zinc blende boron nitride; PET-MAD-S 1.6 (machine-learned potential); mean lattice thermal conductivity at 300 K 864.6 W/(m K); mean lattice thermal conductivity at 300 K with a single isotope of each element 1723 W/(m K) [expt.: thermal conductivity = 600 W/(m K) (cubic, 300 K)]
wurtzite cadmium monosulfide, +2% uniaxial deformation along [11-20]; PET-OMAD-S (machine-learned potential); mean lattice thermal conductivity at 300 K 14.95 W/(m K); lattice thermal conductivity across the c axis at 300 K 14.39 W/(m K); lattice thermal conductivity along the c axis at 300 K 16.06 W/(m K); mean lattice thermal conductivity at 300 K with a single isotope of each element 15.71 W/(m K) [expt.: unstrained CdS (P63mc): thermal conductivity = 0.2 W/(cm K) (300 K); unstrained CdS (greenockite, P63mc): thermal conductivity = 14 W/(m K) (in the basal plane); unstrained CdS (wurtzite, P63mc): thermal conductivity = 0.2 W/(cm K) (along c)]
AgAlO2 (space group P63/mmc); PET-OMat-S (machine-learned potential); mean lattice thermal conductivity at 300 K 35.29 W/(m K); lattice thermal conductivity across the c axis at 300 K 37.21 W/(m K); lattice thermal conductivity along the c axis at 300 K 31.46 W/(m K); mean lattice thermal conductivity at 300 K with a single isotope of each element 35.78 W/(m K)
Zn3S2Se (space group P63mc); PET-MAD-S 1.6 (machine-learned potential); mean lattice thermal conductivity at 300 K 16.93 W/(m K); lattice thermal conductivity across the c axis at 300 K 17.75 W/(m K); lattice thermal conductivity along the c axis at 300 K 15.31 W/(m K); mean lattice thermal conductivity at 300 K with a single isotope of each element 17.84 W/(m K)
CaCdF4 (space group P4/mmm), 1 + 1 superlattice; PBEsol; mean lattice thermal conductivity at 300 K 3.665 W/(m K); lattice thermal conductivity across the c axis at 300 K 3.832 W/(m K); lattice thermal conductivity along the c axis at 300 K 3.331 W/(m K); mean lattice thermal conductivity at 300 K with a single isotope of each element 3.674 W/(m K)
Al3 As6 Ga1 In2 (space group No. 21); PET-MAD-S 1.6 (machine-learned potential); mean lattice thermal conductivity at 300 K 19.98 W/(m K); mean lattice thermal conductivity at 300 K with a single isotope of each element 20.07 W/(m K)
Cd2 S3 Zn1 (space group No. 186); PET-MAD-S 1.6 (machine-learned potential); mean lattice thermal conductivity at 300 K 6.722 W/(m K); lattice thermal conductivity across the c axis at 300 K 6.829 W/(m K); lattice thermal conductivity along the c axis at 300 K 6.508 W/(m K); mean lattice thermal conductivity at 300 K with a single isotope of each element 6.967 W/(m K)
germanium; PET-OMAD-S (machine-learned potential); mean lattice thermal conductivity at 300 K 41.63 W/(m K); mean lattice thermal conductivity at 300 K with a single isotope of each element 45.92 W/(m K) [expt.: thermal conductivity = 58.6 W/(m K) (diamond)]
Al1 B2 N3 (space group No. 119), (001)-plane biaxial strain: +0.5%; PET-OMat-S (machine-learned potential); mean lattice thermal conductivity at 300 K 151.1 W/(m K); lattice thermal conductivity across the c axis at 300 K 176.3 W/(m K); mean lattice thermal conductivity at 300 K with a single isotope of each element 161.4 W/(m K)
ordered Ga₀.₈Al₀.₂N (space group No. 119), under an applied pressure of 4 GPa; PET-OMat-S+D3(BJ) (machine-learned potential); mean lattice thermal conductivity at 300 K 126.2 W/(m K); lattice thermal conductivity across the c axis at 300 K 144.6 W/(m K); mean lattice thermal conductivity at 300 K with a single isotope of each element 143.0 W/(m K)
perovskite potassium trifluoromagnesate (space group No. 221); PBEsol; mean lattice thermal conductivity at 300 K 5.710 W/(m K); mean lattice thermal conductivity at 300 K with a single isotope of each element 5.756 W/(m K) [expt.: thermal conductivity = 10 W/(m K) (295 K)]
S8 Sn3 Zr1 (space group No. 166); r2SCAN (remark: doubtful); mean lattice thermal conductivity at 300 K 1.978 W/(m K); lattice thermal conductivity across the c axis at 300 K 1.869 W/(m K); lattice thermal conductivity along the c axis at 300 K 2.196 W/(m K); mean lattice thermal conductivity at 300 K with a single isotope of each element 1.994 W/(m K)